Task: estimate the r²SCAN result for FePt5 [Cmmm].
Answer: energy of the cheapest swap of two unlike atoms 0.52 eV

Task: estimate the r²SCAN result for CaCuSeF [P4/nmm].
Answer: density 5.13 g/cm³, energy above competing phases 11 meV/atom and cohesive energy 4.57 eV/atom

Task: estimate the HSE06 result for AgCuHgGeTe4 [I-4].
Answer: energy of formation -0.21 eV/atom

Task: estimate the r2SCAN+rVV10 result for tetragonal spinel lithium zinc niobate [P4322].
Answer: shear modulus 52 GPa and Young's modulus 137 GPa

Q: What does r²SCAN give for the (102) facet of CaMnFeGe2 [P4/nmm]?
A: The work function is 3.63 eV.

Task: estimate the r2SCAN+rVV10 result for the (111) surface of ErBiO3 [Ibca].
Answer: surface energy 0.77 J/m2

Task: estimate the r²SCAN result for a neutral Va_O center in tetrarooseveltite (bismuth arsenate).
Answer: change of the net moment by a vacancy 0.00 μB

Task: estimate the DD-r2SCANH with spin-orbit coupling result for TlScF6 [R-3].
Answer: excess of the least direct gap over the band gap by DD-r2SCANH 0.27 eV

Q: What does r²SCAN give for Y4Zn3Al [Pmmm] (remark: 59% if the elements aren't told apart)?
A: The share of the equilibrium shape on its main form of face is 35 %.

Task: estimate the r²SCAN result for Sc2ZnGa5 [P4/mmm].
Answer: bulk modulus 88 GPa

Task: estimate the r2SCAN+rVV10 result for gadolinium tritelluride (GdTe3) [Cmcm].
Answer: exfoliation energy 23.0 meV/Å²

Q: What does r²SCAN give for the (20-21) surface of ε-NbN [P63/mmc]?
A: The surface energy is 1.73 J/m2.

As measured, LaGaO3 (Pnma) has a band gap of 4.4 eV.
Q: What does HSE06 give for orthorhombic LaGaO3 [Pnma]?
A: The calculated band gap is 5.51 eV.

Task: estimate the HSEsol result for La11CeAu12Bi16 [P-4].
Answer: calculated band gap 0.98 eV

Task: estimate the r2SCAN+rVV10 result for the (001) facet of Y6GeS4 [Cmcm].
Answer: work function 3.27 eV

Task: estimate the r²SCAN result for the (10-11) surface of Ni3(O2)4 [R-3].
Answer: adsorption energy of H2O by r2SCAN -0.77 eV, adsorption energy of NH3 by r2SCAN -1.16 eV and adsorption energy of H2O less that of NH3 by r2SCAN 0.396 eV

Experimentally, CdSe (hexagonal) has a band gap of 1.75 eV (direct, A valence band).
Q: What does HSE06 give for cadmium selenide (CdSe) [Fm-3m]?
A: The calculated band gap is 0.35 eV.

Task: estimate the GW (G0W0 from r2SCAN) result for Ca3SnSe4 [P4/mmm] (start: r²SCAN).
Answer: calculated band gap 0.92 eV

Q: What does r²SCAN give for Y6SbS4 [Cmcm]?
A: The energy of formation is -1.91 eV/atom.

Q: What does r²SCAN give for the (111) facet of Hf2Ni3Si4 [Cmce] (treated as non-magnetic)?
A: The surface energy is 1.98 J/m2.

Q: What does r²SCAN give for the (0001) facet of B13C2 [R-3m]?
A: The work function is 5.26 eV.

Task: estimate the r²SCAN result for Zr6ZnGa [Fm-3m].
Answer: energy of formation -0.25 eV/atom

Q: What does r2SCAN+rVV10 give for BiSnSe2Br [Pnma]?
A: The shear modulus is 11 GPa and the Young's modulus is 28 GPa.

Task: estimate the r²SCAN result for Cu4Ge [I4/m].
Answer: density 8.95 g/cm³, energy above competing phases 16 meV/atom, cohesive energy 3.87 eV/atom and states at Fermi level 0.26 per eV per atom

Q: What does r²SCAN give for a B_i center in BaNi12B6 [R-3m]?
A: The binding energy of one added B atom is -0.65 eV, the volume that one added B atom takes up is 7.8 Å³ and the change of the cell's net moment with one B atom added is 0.00 μB.

Q: What does r²SCAN give for Ag7InAl8S16 [I-4]?
A: The volume is 21.8 Å³/atom.

Q: What does r²SCAN give for Ho2IrGa3 [Cm]?
A: The density is 10.47 g/cm³, the energy above competing phases is 45 meV/atom and the states at Fermi level is 0.53 per eV per atom.

Task: estimate the r²SCAN result for Ca24Hf3RuO32 [Pm-3m].
Answer: shear modulus 73 GPa and Young's modulus 179 GPa

Task: estimate the r2SCAN+U+rVV10 result for double perovskite Ba2NiMoO6.
Answer: energy of formation -2.51 eV/atom

Q: What does r²SCAN give for SrSc2Pt3 [P4/mmm]?
A: The net moment is 0.00 μB/atom.

Task: estimate the r2SCANh result for BiCu16Ga15Te16S16 [P1].
Answer: volume 22.9 Å³/atom

Task: estimate the r2SCAN+U result for HfTi2O6 [C2/m].
Answer: bulk modulus 174 GPa